Simulation summary

According to rSCAN, the lithium vanadium niobium oxide Li2VNbO6 [Fm-3m] (remark: doubtful) has a harmonic mean of the directional hole effective masses of 1.619 m0.
At the GFN1-xTB (tight binding) level, Mo1 Nb1 S3 Se1 [P3m1] shows an average DOS within approximately ±0.2 eV of the Fermi level of 0.753 states/eV per atom, an elastic tensor component C11 of 117.8 GPa, an elastic tensor component C12 of 38.92 GPa, an elastic tensor component C13 of 12.32 GPa, an elastic tensor component C33 of 100.5 GPa and an elastic tensor component C44 of -2.44 GPa.
According to DFT (PBE), Pb3C2Ge [P3m1] has a density of 8.488 g/cm3, an avg. NN distance rNN of 2.392 Å, a unit cell dimension a of 3.973 Å, a unit-cell edge length c of 10.28 Å and an average distance from the Pb site to the atoms in its nearest-neighbour shell of 2.378 Å.
Experimentally, Li8SiO6 (P63cm) has a volume of 9.03 Å³/atom (diffraction). According to MACE-MPA-0 (machine-learned potential), Li8SiO6 [P63cm] has a mean atomic volume of 9 A^3/atom.
According to MACE-MPA-0 (machine-learned potential), the magnesium zinc platinum oxide MgZnPt6O8 [Pm-3] has a bulk modulus B of 194 GPa.
Experiment gives Ag3VO4 (C2/c) a = 10.176, b = 4.978, c = 10.214 Å (single crystal, 100 K, single-crystal X-ray diffraction, on the paper's own axes). According to DFT (PBE), Ag3VO4 [C2/c] has a unit cell dimension a of 10.47 Å, a unit-cell parameter b of 5.117 Å, a unit-cell edge length c of 10.20 Å, a density of 5.949 g/cm3, an avg. NN distance rNN of 1.910 Å and a conventional unit cell angle β of 116.3 °.
At the r2SCAN+D3(BJ) level, LiLa4AuO8 [Cmmm] (+4.5% uniaxial strain along [001]) (remark: doubtful) shows a harmonic mean of the directional hole effective masses of 3.756 m0.
According to PET-MAD-S 1.6 (machine-learned potential), Hg1 Se1 Te1 Zn1 [P3m1] has an enthalpy of formation of -0.5 eV atom⁻¹.
According to DFT (PBEsol), Ge1 O4 Ti1 [Cmmm] has a density of 5.143 g/cm3, an avg. NN distance rNN of 1.912 Å, a unit cell dimension a of 6.403 Å, a unit-cell parameter b of 6.429 Å, a unit-cell edge length c of 2.894 Å and an average distance from the Ti site to its 6 nearest neighbors of 1.948 Å.
Measurements on K2WCl6 (Fm-3m) find a = 9.88 Å (K2PtCl6 type). At the DFT (PBE) level, K2WCl6 [Fm-3m] shows a density of 3.163 g/cm3, an avg. NN distance rNN of 2.638 Å, a unit cell dimension a of 9.990 Å and an average distance from the K site to its 12 nearest neighbors of 3.534 Å.
At the PET-MAD-S 1.6 (machine-learned potential) level, α-PbO2-type SnO2 [Pbcn] (ε_biax = +2% in the (010) plane, all other strains zero) shows a strain energy of 12.78 meV per atom and an average in-plane stress (tensile positive) of 8.314 GPa.
According to DFT (PBE), the Nb-W-Al compound NbWAl10 [P312] has an enthalpy of formation of -0.2 eV atom⁻¹.
According to r2SCAN+rVV10, B1 P1 [P-6m2] has a wavenumber of the lowest-lying optical phonon at the Brillouin zone centre (negative if imaginary) of 42.44 cm^-1.
According to DFT (PBE), Pt3Cd3Sn2 [Pm] (+3% uniaxial strain along [001]) has an average DOS within approximately ±0.2 eV of the Fermi level of 0.334 states/eV per atom, a strain energy of 1.736 meV per atom and a uniaxial normal stress (compression negative) of 0.777 GPa.
At the PET-OMat-S (machine-learned potential) level, the Ba-Ag-Bi compound BaAgBi [P6_3/mmc] shows a wavenumber of the lowest-lying optical phonon at the Brillouin zone centre (negative if imaginary) of 20.89 cm^-1.
According to MACE-MPA-0 (machine-learned potential), the Ru-Pt-Ni compound Ru2PtNi [P4mm] (-2.4% (001) biaxial strain) has a strain energy of 20.76 meV per atom and an average in-plane stress (tensile positive) of -10.64 GPa.